DFT results

Compound	Space group	Case	Method	Remark	Result	observed
Nb3Zr2N5	R-3m	-	MACE-MPA-0 (machine-learned potential)	-	bulk modulus 294 GPa	-
Fe3Si	Fm-3m	-	vdW-DF2	doubtful: it includes the strain energy of another functional's geometry	formation energy 0.00 eV/atom	formation enthalpy -103 kJ/mol, or -0.267 eV per atom (at 298 K, by metal solution calorimetry)
CsGeI2Br	Pmmm	+1% uniaxial strain along [100]	GLLB-SC	-	calculated band gap 2.73 eV	-
Ce2SnPbO6	R3	+3% biaxial strain in (0001), no Poisson relaxation	DFT-PBEsol	-	calculated smallest direct gap 1.406 eV	-
Sr3Sc3In2C2	P-4m2	-	DFT (LDA)	-	density of states within about 0.2 eV of the Fermi level 0.984 states/eV per atom	-
NaCl-type LaSe	-	-	DFT-PBEsol	-	volume 27.3 Å³/atom	volume 27.65 Å³/atom (diffraction)
Ga4TeSe2S	R3m	-	PET-OMat-S+D3(BJ) (machine-learned potential)	-	bulk modulus 30 GPa	-
Ga3P2Sb	I-4m2	-4.5% biaxial strain parallel to (110)	HSE06@PBE	-	calculated smallest direct gap 0.912 eV	Ga3P2Sb (alloy, F-43m): band gap 1.7 eV (film, spectroscopic ellipsometry)
MnFeTe2	P-3m1	-1% biaxial strain parallel to (0001)	r²SCAN+rVV10	-	magnetic moment 1.26 μB/atom	-
Mg3CdN2I2	Cmm2	-	DFT-PBEsol	-	lowest optical phonon at the zone centre (negative if imaginary) 62.90 cm⁻¹	-
HfZrAlN3	P3m1	-	BLYP	doubtful: it includes the strain energy of another functional's geometry	formation energy -1.60 eV/atom	-
SrCa3CrO6	C2/c	-	PBE+U	-	magnetic moment 0.18 μB/atom	-
HfTi2SiO8	Pm	+1.5% strain applied along the [010] axis	GLLB-SC	-	hole mass (harmonic mean over directions) 2.007 m_e	-
BaCaHfTiO6	I-4	at a pressure of 5 GPa	DFT (LDA)	-	change in volume -2.550 %	-
SiSn	Cm	+1.5% shear strain between [100] and [010]	DFT-PBEsol	-	energy relative to the unstrained cell 0.568 meV/atom; shear stress 0.463 GPa	-
Cu5S4Te	Cm	-	DFT-PBEsol	-	calculated band gap 0.00 eV	-
Zn3S2Se	R3	-	Stillinger-Weber (force field)	-	volume 21.0 Å³/atom	-
InGaSe2	R3m	-	PBE+D3(BJ)	-	lattice constant a 3.895 Å; lattice constant c 24.39 Å; density 5.323 g/cm³; mean distance to the nearest neighbour 2.570 Å	-
LiLaZn4Ge4	P4mm	+1.5% uniaxial strain along [110]	PET-OMAD-S (machine-learned potential)	-	volume 18.8 Å³/atom	-
Ta3Cr3Ga2	Pmm2	-	PET-OMat-S (machine-learned potential)	-	lowest optical phonon at the zone centre (negative if imaginary) 88.62 cm⁻¹	-
Al2SeS	-	nanosheet	DFT (LDA)	-	ionization potential 6.10 eV	-
GePb6C	Pm	-	DFT (LDA)	-	density of states within about 0.2 eV of the Fermi level 0.417 states/eV per atom	-
Sr3Hf2SnO9	P-3m1	-	PBE0@PBE	-	calculated band gap 6.80 eV	-
W4S7Se	P3m1	+0.8% biaxial strain parallel to (0001)	PET-OMat-S+D3(BJ) (machine-learned potential)	-	volume 18.1 Å³/atom	-
WS3	P4/nmm	-	DFT (LDA)	without LO-TO splitting	highest zone-center phonon 549 cm-1	-
In2CrO6	P-31m	+1.5% uniaxial strain along [0001]	DFT-PBEsol	-	mean transverse strain -0.428 %	-
CuZnO2	P-4m2	-	DFT-PBE	-	elastic constant C12 73.67 GPa; elastic constant C13 121.8 GPa; elastic constant C33 162.6 GPa; elastic constant C44 47.13 GPa; largest spin moment on one atom 0.522 μB; Poisson's ratio (Hill average) 0.395	-
PtPd	R-3m	-	DFT-PBE	-	volume 15.4 Å³/atom	-
InAlN2	Pna21	-	HSE06@PBE	-	calculated smallest direct gap 2.591 eV	Al0.5In0.5N (alloy, wurtzite, P63mc): optical gap 2.56 eV (film, sputtered on sapphire, degenerate n-type 10^20-10^21 cm-3, Burstein-Moss shifted)
Eu2STe	P4/mmm	-	DFT-PBE	-	magnetic moment 3.48 μB/atom	-
TiWCu2	P4/mmm	-	revPBE	doubtful: it includes the strain energy of another functional's geometry	formation energy 0.23 eV/atom	-
FePdNi2	R3m	-3% uniaxial strain along [0001]	DFT (r2SCAN)	-	magnetic moment 1.20 μB/atom	-